First-principles data

tetragonal BeCdSi₂P₄ (space group I4̄2m) was studied in DFT-HSE06, where its ΔEf equals -0.29 eV atom⁻¹.
Within revTPSS, tetragonal Sc₄CoZn₃ (space group P4/mmm) is found to have a ΔEf of -0.36 eV atom⁻¹.
Sr7PbTa32O88 (space group P312) was studied in DFT-r2SCAN, where its ΔEf equals -3.18 eV atom⁻¹.
Within DFT-r2SCAN, half-Heusler ThNiSn is found to have a ΔEf of -0.73 eV atom⁻¹.
Within r2SCAN+U+rVV10, Ta2VO6 (space group P42/mnm) is found to have a ΔEf of -3.02 eV atom⁻¹.
skippenite (Bi2TeSe2) (space group R-3m) was studied in HSE06+D3, where its ΔEf equals -0.34 eV atom⁻¹. In experiments on Bi2TeSe2 (R-3m), the formation enthalpy is -128 kJ/mol.
Within r2SCAN+U, Ruddlesden-Popper Ca₃Ru₂O₇ is found to have a ΔEf of -2.24 eV atom⁻¹.
Cu2ZnSnSe2S2 (space group Fmm2) was studied in r2SCAN+rVV10, where its ΔEf equals -0.51 eV atom⁻¹.
triclinic AgNi₇Ta₁₆O₄₈ (space group P1̄) was studied in r2SCAN+U, where its ΔEf equals -2.75 eV atom⁻¹.
Within DFT-r2SCAN, rhombohedral YInSe₃ (space group R3m) is found to have a ΔEf of -1.42 eV atom⁻¹.
Cu2InAlS4 (space group I-42m) was studied in DFT-r2SCAN, where its ΔEf equals -0.81 eV atom⁻¹.
Within DFT-r2SCAN, monoclinic Al₄₈SnGe₁₁O₉₆ (space group C2/m) is found to have a ΔEf of -2.95 eV atom⁻¹.
Ni2AlSi3 (space group P-4m2) was studied in DFT-r2SCAN, where its ΔEf equals -0.48 eV atom⁻¹.
Within r2SCAN+rVV10, CN (space group R-3m) is found to have a ΔEf of 0.28 eV atom⁻¹.
triclinic Bi₁₇In₆AsO₃₆ (space group P1) was studied in r2SCANh, where its ΔEf equals -1.33 eV atom⁻¹.
Within DFT-r2SCAN, orthorhombic La₂Zr₃Ge₄ (space group Pnma) is found to have a ΔEf of -0.93 eV atom⁻¹.
tetragonal RbCuO (space group I4/mmm) was studied in r2SCAN+rVV10, where its ΔEf equals -1.07 eV atom⁻¹.
Within r2SCAN+rVV10, orthorhombic K₂Zn₃Se₄ (space group Ibam) is found to have a ΔEf of -1.05 eV atom⁻¹.
Within DFT-r2SCAN, Ba3Al2P4 (space group Pnma) is found to have a ΔEf of -1.19 eV atom⁻¹.
tetragonal La₁₆CoCu₁₅Sb₃₂ (space group I4̄2m) was studied in r2SCAN+rVV10, where its ΔEf equals -0.83 eV atom⁻¹.
Within DFT-r2SCAN, monoclinic La₂SbN (space group P2₁/m) is found to have a ΔEf of -1.59 eV atom⁻¹.
Li7NbO6 (space group P1) was studied in r2SCAN+rVV10, where its ΔEf equals -2.38 eV atom⁻¹.
Within DFT-r2SCAN, HfPt3 (space group Pmmn) is found to have a ΔEf of -1.06 eV atom⁻¹. As measured, HfPt3 (P63/mmc) has a formation enthalpy of -513 kJ/mol (298 K).
Within DFT-r2SCAN, hexagonal Y₂₇GeB₅₃ (space group P6̄m2) is found to have a ΔEf of -0.62 eV atom⁻¹.
Within r2SCANh, monoclinic Rb₄BiIn(IO₃)₁₀ (space group C2) is found to have a ΔEf of -0.71 eV atom⁻¹.
Within DFT-r2SCAN, trigonal Hf₂₇C₁₈N₉H (space group P3m1) (nonmagnetic calculation) is found to have a ΔEf of -1.36 eV atom⁻¹.
rhombohedral Sr₉Ca₁₇PbO₂₇ (space group R3m) was studied in DFT-r2SCAN, where its ΔEf equals -3.03 eV atom⁻¹.
tetragonal Ba₂CoSi₂O₇ (space group P4̄2₁m) was studied in r2SCANh, where its ΔEf equals -2.97 eV atom⁻¹.
Within r2SCANh, rock-salt HfN (space group Fm-3m) is found to have a ΔEf of -1.88 eV atom⁻¹. Experiment gives it a formation enthalpy of -369.3 kJ/mol (298 K).
tetragonal TiSn₄O₁₀ (space group P4₂/mnm) was studied in DFT-r2SCAN, where its ΔEf equals -2.14 eV atom⁻¹.
Within r2SCAN+rVV10, alpha-quartz GeO₂ (space group P3₁21) is found to have a ΔEf of -1.80 eV atom⁻¹. Experimentally, GeO2 (P3121) has a formation enthalpy of -550 kJ/mol (298 K, thermochemical tables).
tetragonal CuHg₂AlS₄ (space group I4̄) was studied in DFT-r2SCAN, where its ΔEf equals -0.59 eV atom⁻¹.